Simulation summary

The (010) surface of orthorhombic BaI2 in Pnma (8.2 Å film) was studied in r2SCAN (remark: doubtful: it includes the strain energy of another functional's geometry), where its surface energy γ equals 0.18 J m⁻².

Within LDA, a (110)-oriented TiCoBi surface in F-43m (8.4 Å film) is found to have an EA of 4.23 eV.

Within r2SCAN, a neutral Mg vacancy (VMg) in Au<sub>3</sub>Mg<sub>2</sub> in P-3m1 (30-atom cell) is found to have an average outward relaxation of the first-neighbor shell around the defect of -0.054 angstrom and a max. displacement of host atoms of 0.428 angstrom.

a (010)-oriented IrRhPd<sub>2</sub> surface in C2/m (8.1 Å film) was studied in PBEsol, where its E<sub>vac</sub> − E<sub>F</sub> equals 4.91 eV.

Within PBEsol, a (100)-oriented Ge<sub>2</sub>SiC surface in Pmn2<sub>1</sub> (4.6 Å film) is found to have a surface energy γ of 1.43 J m⁻².

Within SCAN, a (110)-oriented Sc<sub>2</sub>GaAlN<sub>4</sub> surface in P4/mmm (10.8 Å film) is found to have a calculated minimum direct band gap of 0.743 eV.

Within PBE, a neutral H interstitial in TaV4Cr in F-43m (24-atom cell) is found to have a density of states within about 0.4 eV of the Fermi energy of 0.683 states/eV per atom.

a (010)-oriented GeSiO<sub>4</sub> surface in Cmmm (9.3 Å film) was studied in PBE0@PBE, where its ionization potential equals 9.31 eV.

a (010)-oriented InAl<sub>3</sub>As<sub>4</sub> surface in Cm (4.1 Å film) was studied in HSE06@PBE, where its EA equals 3.45 eV.

Within PBE, SiGe<sub>3</sub> in P-4m2 is found to have a density ρ of 4.444 g/cm^3, an average nearest-neighbor distance ⟨d<sub>NN</sub>⟩ of 2.452 angstrom, an avg. distance from Si to its 4 NNs of 2.442 angstrom and an avg. distance from Ge to its 4 NNs of 2.469 angstrom.

Within LDA, a (11-20) film of BaSn5 (about 8 Å thick, with Pb for the outermost Sn) (remark: doubtful) is found to have a density of states within about 0.2 eV of the Fermi energy of 0.575 states/eV per atom.

Within r2SCAN, a (010)-oriented MgSi surface in P-1 (17.3 Å film) is found to have a density of states within about 0.2 eV of the Fermi energy of 0.248 states/eV per atom.

A neutral O vacancy (VO) in spinel CdGa<sub>2</sub>O<sub>4</sub> in Fd-3m (28-atom cell, from the pure elements) was studied in MACE-MPA-0+D3(BJ) (machine-learned potential), where its E<sub>form</sub> equals 4.31 eV.

Within RPBE, a (110)-oriented zinc-blende SnGe surface (6.6 Å film, hydrogen-capped) is found to have an EA of 3.49 eV.

Within LDA, the (100) surface of B3N2P in Imm2 (5.5 Å film) is found to have a surface energy γ of 1.46 J m⁻².

Within LDA, a 2D form of TiMoTe<sub>4</sub> in C2/m (1 layer) is found to have a density of states within about 0.2 eV of the Fermi energy of 0.672 states/eV per atom.

A Sb-for-Sn substitution (SbSn) in romarchite (SnO) (25% Sb) was studied in PBE+D3(BJ), where its density of states within about 0.4 eV of the Fermi energy equals 0.204 states/eV per atom.

a (010)-oriented BaGa<sub>2</sub>As<sub>2</sub> surface in P2<sub>1</sub>/c (9.9 Å film) was studied in HSE06@PBE, where its EA equals 2.52 eV.

a (001)-oriented MgPb surface in Pmma (10.7 Å film) was studied in PBE (remark: doubtful: it includes the strain energy of another functional's geometry), where its surface energy γ equals 0.34 J m⁻².

Within PET-MAD-S 1.6 (machine-learned potential), zinc-blende MgO is found to have a G<sub>VRH</sub> of 50.47 GPa, an E<sub>VRH</sub> of 133.1 GPa, an elastic tensor component C<sub>11</sub> of 151.5 GPa, an elastic tensor component C<sub>12</sub> of 107.9 GPa and an elastic tensor component C<sub>44</sub> of 87.58 GPa. In the lab, MgO (Fm-3m) shows a shear modulus of 131 GPa. In the lab, MgO (NaCl type, Fm-3m) shows a Young's modulus of 310 GPa (polycrystal).

A 2D form of Janus PtSSe (2 layers) was studied in PBE+D3(BJ) (remark: doubtful), where its ionization potential equals 5.68 eV.

Within PBEsol, an Ag-for-Pd substitution (AgPd) in PdPtTe<sub>2</sub> in Pmmm (25% Ag) is found to have a density of states within about 0.4 eV of the Fermi energy of 0.269 states/eV per atom.

Within r²SCAN+D4, In<sub>4</sub>TeSe<sub>2</sub>S in Pm is found to have a harmonic average of the effective mass of holes over crystal directions of 0.278 m₀ and a maximum phonon frequency at Γ (simulation cell) of 270.8 cm-1.

Within PBEsol, the (11-20) surface of GaBNSb in P3m1 (6.9 Å film) is found to have an average nearest-neighbor distance ⟨d<sub>NN</sub>⟩ of 1.778 angstrom, a slab thickness between the outermost nuclei of 6.234 angstrom and a shortest interatomic contact of 1.401 angstrom.

Within PBE, a (11-20)-oriented BePdF<sub>6</sub> surface in R-3 (12.0 Å film) is found to have an ionization potential of 9.27 eV.

a (110)-oriented B1 InN surface (8.2 Å film) was studied in PBEsol, where its E<sub>vac</sub> − E<sub>F</sub> equals 4.54 eV.

Within r2SCAN, a neutral W vacancy (VW) (site 3 of 6) in W<sub>6</sub>MoN<sub>7</sub> in Cm (42-atom cell, from the pure elements) (remark: doubtful: it includes the strain energy of another functional's geometry) is found to have an E<sub>form</sub> of -3.11 eV.

a (110)-oriented half-Heusler ScPdSb surface (8.9 Å film) was studied in WC, where its EA equals 3.54 eV.

A Ge-for-In substitution (GeIn) in Ag<sub>6</sub>InSn in Pmm2 (1 in 4) was studied in r²SCAN+rVV10, where its density of states within about 0.4 eV of the Fermi energy equals 0.278 states/eV per atom.

Within PBE, a (010)-oriented TaNb<sub>2</sub>N<sub>3</sub> surface in Cm (4.4 Å film) is found to have a density of states within about 0.2 eV of the Fermi energy of 0.873 states/eV per atom.

Within PBEsol, a (010)-oriented beta-LiGaO<sub>2</sub> surface (9.6 Å film) is found to have an EA of 3.71 eV.

A neutral F vacancy in Cu2NF in P-4m2 (32-atom cell, from the pure elements) was studied in PET-MAD-S 1.6 (machine-learned potential), where its E<sub>form</sub> equals 3.78 eV.